First-principles data

formula & symmetry & system & experiment & method & remark & result \\
\hline
Ti4PtLi & P4/mmm & -1.6% biaxial strain in the (110) plane & - & PBEsol & - & lowest optical phonon frequency at Γ (imaginary shown as negative) 113.9 cm-1 \\
CaYSbS & R3m & - & - & rSCAN & - & density of states N(E) averaged over approximately E$_{F}$ ± 0.2 eV 0.044 states/eV per atom \\
ScZr$_{4}$TaSi$_{4}$ & P4/m & - & - & WC & - & density of states N(E) averaged over approximately E$_{F}$ ± 0.2 eV 0.806 states/eV per atom \\
Li2InGaTe4 & I-4 & at 8 GPa & - & r2SCANh & - & theoretical E$_{g}$ 2.45 eV \\
Na$_{3}$In$_{2}$GaO$_{6}$ & P$\bar{3}$1m & +2% uniaxial strain along [0001], other dimensions held & - & r2SCAN & without LO-TO splitting & top zone-centre optical mode 523 cm-1 \\
GeSb$_{2}$Te$_{4}$ & R3m & +1% biaxial strain in the (0001) plane & - & r2SCAN+rVV10 & - & lowest optical phonon frequency at Γ (imaginary shown as negative) 34.86 cm-1 \\
InAl$_{4}$N$_{2}$P$_{3}$ & R3m & +3% biaxial strain in the (10-10) plane, other dimensions held & - & r2SCAN & - & average nearest-neighbor distance ⟨d$_{NN}$⟩ 2.130 Å; minimum distance from N to its nearest neighbors 1.902 Å; longest N bond length in the first coordination shell 1.914 Å \\
SrAg2P2 & I4/mmm & - & - & r2SCAN & - & ρ × λ parallel to the c axis 20.65 10⁻¹⁶ Ω m² \\
B11 TiAg & - & +2.4% uniaxial strain along [110] & - & MACE-MPA-0 (machine-learned potential) & - & lowest optical phonon frequency at Γ (imaginary shown as negative) 80.56 cm-1 \\
GeSi$_{5}$ & P3m1 & - & - & LDA & - & mean atomic volume 20.1 Å³ per atom \\
KBeP & P$\bar{6}$m2 & - & - & HSE06 & - & theoretical E$_{g}$ 1.87 eV \\
Cs$_{2}$Li$_{2}$PtO$_{4}$ & C2/m & - & - & LDA & doubtful: it includes the strain energy of another functional's geometry & formation energy from the elements -1.51 eV atom⁻¹ \\
Zn4SnGe3N8 & P1 & - & - & HSE06 & - & formation energy from the elements -0.18 eV atom⁻¹ \\
InZnF$_{3}$ & Pm$\bar{3}$m & - & - & HSE06 & - & mean atomic volume 14.4 Å³ per atom \\
Na$_{2}$LiAgAu$_{2}$C$_{6}$ & C2 & - & - & r2SCAN+D4 & - & ε$_{∞}$ (isotropic average) 4.046; polarization-averaged long-wavelength refractive index 2.011 \\
AsSe & R$\bar{3}$m & - & AsSe (P21/c): volume 26.68 Å³/atom (diffraction) & r2SCAN+rVV10 & - & mean atomic volume 21.1 Å³ per atom \\